Computed values

## Li₆SiWO₈ [Pm]
PBE results
computed Eg (direct): 3.348 eV

## Na₂Mg₃Te₄ [P4̄3m]
LDA results
single-crystal elastic constant C44: 7.99 GPa

## CuAlO₂ [P3m1]
SCAN results
average vF: 1.165 10⁵ m/s

## CsCoMo₂O₈ [P1̄]
r²SCAN results
largest local magnetic moment (spin contribution): 3.090 μB

## Ga₂AlAs₃ [P3m1], biaxially strained by -1.2% in the (0001) plane
PBEsol results
mean atomic volume: 22.3 Å3/atom

## InAl₂As₃ [P3m1]
rVV10 results
computed electronic band gap: 0.00 eV

## BiP [R3m]
PBEsol results
mean atomic volume: 24.7 Å3/atom

## LaBiAl₂O₆ [P3̄m1]
PBE results
formation energy: -2.46 eV per atom

## skutterudite IrSb₃
PET-OMAD-S (machine-learned potential) results
modulus of rigidity (Hill average): 57.32 GPa
modulus of elasticity (Hill average): 144.4 GPa
single-crystal elastic constant C11: 201.9 GPa
single-crystal elastic constant C12: 49.14 GPa
single-crystal elastic constant C44: 47.24 GPa
Poisson's ratio νH in the Hill approximation: 0.260

## CeAg2P2 [P4/nmm]
SCAN results
magnetic moment per atom: 0.19 μB/atom

## MgScTe₂I [I4̄m2]
GW (G0W0 from PBE) results
computed electronic band gap: 1.98 eV

## Mg4SSeTe2 [Cm]
PBEsol results
remark: doubtful
directionally averaged hole effective mass (harmonic mean): 0.424 m0

## Ta2VO6 [P42/mnm], spins ferromagnetic
PBEsol results
mean atomic volume: 11.3 Å3/atom
measured: Ta2VO6 (P42/mnm): volume = 11.05 Å³/atom (diffraction)

## rhombohedral B₄C
r²SCAN results
formation energy: -0.07 eV per atom
measured: formation enthalpy = -17.1 kcal/mol (298 K)

## InB₃N₄ [Imm2]
PET-OMat-S+D3(BJ) (machine-learned potential) results
lowest optical-branch frequency at the BZ center (negative for an imaginary mode): -309.6 cm⁻¹

## Na3ZnCl5 [I4/mcm]
PET-OMat-S (machine-learned potential) results
single-crystal elastic constant C11: 22.85 GPa
single-crystal elastic constant C12: 12.84 GPa
single-crystal elastic constant C13: 12.44 GPa
single-crystal elastic constant C33: 21.51 GPa
single-crystal elastic constant C44: -18.78 GPa